Simulation summary

With PBE+D3(BJ), we obtain for MoSTe [R3m] (under biaxial strain of +3.6% in the (0001) plane) (remark: without LO-TO splitting) a highest zone-center phonon of 395 cm-1. With PET-OMat-S (machine-learned potential), we obtain for zinc-blende mercury(II) selenide (remark: without LO-TO splitting) a highest zone-center phonon of 114 cm-1. Experimentally, HgSe (F-43m) has a highest zone-centre phonon of 133 cm⁻¹ (90 K, Raman scattering). Calculations on Mg2CdZnTe4 [P3m1] with DFT (PBEsol) (remark: without LO-TO splitting) yield a highest zone-center phonon of 275 cm-1. Calculations on ordered PdGe0.5Si0.5 [P21] with PET-OMAD-S (machine-learned potential) (remark: doubtful: it relaxed to a cell whose proportions differ from the given one's by over 8%; without LO-TO splitting) yield a highest zone-center phonon of 330 cm-1. Calculations on TaHf2NbSi4 [Pmmm] with DFT (PBEsol) (remark: without LO-TO splitting) yield a highest zone-center phonon of 366 cm-1. Calculations on NaBiHf2O6 [P4/mmm] with DFT (PBEsol) (remark: without LO-TO splitting) yield a highest zone-center phonon of 802 cm-1. With SevenNet-0 (machine-learned potential), we obtain for Ta2NbC3 [Amm2] (remark: without LO-TO splitting) a highest zone-center phonon of 585 cm-1. Calculations on TiAsCl [P3m1] (+1% biaxial strain in (0001), no Poisson relaxation) with PET-OMAD-S+D3(BJ) (machine-learned potential) (remark: without LO-TO splitting) yield a highest zone-center phonon of 301 cm-1. With PET-OMat-S (machine-learned potential), we obtain for Sn3Ge4Si3 [R3m] (remark: without LO-TO splitting) a highest zone-center phonon of 361 cm-1. With PET-OMat-S (machine-learned potential), we obtain for InBN2 [P3m1] (remark: without LO-TO splitting) a highest zone-center phonon of 1127 cm-1. Calculations on a 2D sheet of zirconium(IV) selenide (ZrSe2) with DFT (LDA) (remark: without LO-TO splitting) yield a highest zone-center phonon of 264 cm-1. Calculations on Sc2GaAlO6 [P-6m2] with SevenNet-l3i5 (machine-learned potential) (remark: without LO-TO splitting) yield a highest zone-center phonon of 686 cm-1. Calculations on CeHgSn [P63mc] with SevenNet-l3i5 (machine-learned potential) (remark: without LO-TO splitting) yield a highest zone-center phonon of 112 cm-1. Calculations on a 2D sheet of plumbous oxide (PbO) with MACE-MPA-0 (machine-learned potential) (remark: without LO-TO splitting) yield a highest zone-center phonon of 414 cm-1. With SevenNet-0 (machine-learned potential), we obtain for a sheet of ZrNCl (+1.5% uniaxial strain in its plane, at right angles to a shortest lattice vector, other dimensions held) (remark: without LO-TO splitting) a highest zone-center phonon of 537 cm-1. Calculations on Ag3Cu3Sn2 [Pm] with SevenNet-0 (machine-learned potential) (remark: without LO-TO splitting) yield a highest zone-center phonon of 173 cm-1.